Computed values

crystal & space group & case & lab value & functional & remark & result \\
\hline
Be2Ge2As3P & Pm & - & - & AM05 & doubtful: it includes the strain energy of another functional's geometry & formation energy -0.1 eV per atom \\
NbBiCl & P3m1 & nanosheet, 2 layers & - & PBE+D3(BJ) & - & work function 3.7 eV \\
MgCdZn2O4 & Cm & - & - & PBEsol & without LO-TO splitting & highest zone-center phonon frequency 555 cm⁻¹ \\
stishovite (SiO2) & P4_2/mnm & Ge dopant on a Si site, 1 in 8 & - & PBE+D3(BJ) & doubtful: it includes the strain energy of another functional's geometry & substitution energy 3.8 eV \\
WVS2Te2 & P3m1 & I dopant on a Te site (next to 3 V), 1 in 8 & - & PBE+D3(BJ) & - & lattice constant a 3.330 Å; lattice constant c 12.59 Å; mean distance from the doped site to its 3 nearest neighbours 2.715 Å; change in volume per atom 0.218 % \\
HfZr3O8 & Amm2 & - & - & PBEsol & - & lattice constant a 3.580 Å; lattice constant b 7.158 Å; lattice constant c 10.34 Å \\
Zr2CN & P4/mmm & - & - & PBE & - & lattice constant a 3.290 Å; lattice constant c 4.649 Å \\
Ga3AsSb2(100) & I-4m2 & 4.2 Å film & - & PBE+D3(BJ) & - & computed smallest direct gap 0.816 eV \\
zinc-blende ZnTe(110) & - & 15.0 Å film & ionisation energy = 5.76 eV ((110) face) & PBE & - & ionization potential 5.1 eV \\
SiC & Cm & N dopant on a C site (next to 2 C and 2 Si), 1 in 15 & - & LDA & - & density of states within about 0.4 eV of the Fermi level 0.145 states/eV per atom \\
Be2Cd3S4Te(100) & I-4m2 & 7.7 Å film & - & PBEsol & - & computed band gap 0.6 eV \\
IrPtPd2Si4 & Pm & neutral O interstitial, 32-atom cell, from the pure elements & - & r2SCAN+rVV10 & doubtful: it includes the strain energy of another functional's geometry & formation energy -1.3 eV \\
Nb3S2O2 & Pm & P substituting for S (site 3 of 4), 12.5% P & - & PBE & - & lattice constant a 8.966 Å; lattice constant b 3.197 Å; lattice constant c 9.134 Å; mean distance from the doped site to its 4 nearest neighbours 2.449 Å; change in volume per atom 0.882 % \\
Co2NiCu2Al5 & P4mm & Si dopant on an Al site (site 1 of 5), 20% Si & - & r2SCAN & doubtful: the run may have ended in a false, metastable or unconverged electronic or spin state & density of states within about 0.4 eV of the Fermi level 0.399 states/eV per atom; net spin moment of the cell 0.001 μB; largest spin moment on one atom 0.001 μB \\
TaNbC & P3m1 & - & - & PBE & - & formation energy -0.6 eV per atom \\
GeSi5N8 & I-4 & - & - & HSE03 & - & computed widest gap near the Fermi level 4.849 eV; computed gap between filled and empty levels 4.849 eV \\
fcc Sr(001) & - & 9.0 Å film & - & MACE-MPA-0 (machine-learned potential) & - & surface energy 0.3 J/m² \\
4H-Ag & P63/mmc & (10-10) surface, 7.4 Å film & Ag (Fm-3m): work function = 4.6 eV (electrode layer, UPS) & PBEsol & - & work function 4.5 eV \\
Pb & - & (0001) film, about 15 Å thick & - & PBE & - & density of states within about 0.2 eV of the Fermi level 0.699 states/eV per atom \\
Ge2SSe & Pmc2_1 & nanosheet, 3 layers & Ge2SSe (alloy, Pnma): ionisation energy = 5.6 eV (XPS) & HSE06@PBE & doubtful & ionization potential 4.9 eV \\
Si2GeC & P-4m2 & neutral H interstitial, 32-atom cell, from the pure elements & - & LDA & doubtful: it includes the strain energy of another functional's geometry & formation energy 0.2 eV \\
white tin (Sn) & - & (100) surface, 8.9 Å film & work function = 4.4 eV ((100) face) & PBE & - & work function 4.1 eV \\
Pb2SSe & R-3m & - & PbS0.5Se0.5 (alloy, Fm-3m): band gap = 0.33 eV (300 K) & WC & - & computed band gap 0.2 eV \\
Na3As-type Na3P(0001) & - & 17.5 Å film & - & LDA & - & surface energy 0.4 J/m² \\